C14 HfAl2 (P63/mmc): theory against experiment

Lattice constant c
- lab: 8.674 Å (powder X-ray diffraction)
- calculated, GGA-PBEsol: 8.64 Å
- calculated, r2SCAN+rVV10: 8.628 Å
- calculated, r2SCAN+D4: 8.625 Å
- calculated, PBE0: 8.678 Å
- calculated, GGA-PBE: 8.705 Å
- calculated, SCAN: 8.642 Å
- calculated, rVV10: 8.703 Å
- calculated, LDA: 8.546 Å
- calculated, optB86b-vdW: 8.663 Å
- calculated, MS2: 8.636 Å
- calculated, HSE: 8.615 Å
- calculated, r²SCAN: 8.652 Å
- calculated, revTPSS: 8.627 Å
- calculated, r2SCANh: 8.634 Å

Lattice constant a
- lab: 5.244 Å (MgZn2 type (C14))
- lab: 5.23 Å (Zn2Mg type)
- calculated, AM05: 5.213 Å
- calculated, HSE: 5.243 Å
- calculated, r2SCAN+D4: 5.221 Å
- calculated, LDA: 5.166 Å
- calculated, r²SCAN: 5.226 Å
- calculated, r2SCAN+D3: 5.208 Å
- calculated, GGA-PBE: 5.254 Å
- calculated, PBE0: 5.236 Å
- calculated, MS2: 5.21 Å
- calculated, vdW-DF-cx: 5.223 Å
- calculated, GGA-PBEsol: 5.209 Å
- calculated, revPBE+D3: 5.181 Å
- calculated, B3LYP: 5.263 Å
- calculated, BEEF-vdW: 5.247 Å

Density
- lab: 7.532 g/cm³ (X-ray)
- calculated, r2SCAN+rVV10: 7.58 g/cm³
- calculated, GGA-PBE: 7.417 g/cm³
- calculated, r²SCAN: 7.53 g/cm³
- calculated, GGA-PBEsol: 7.604 g/cm³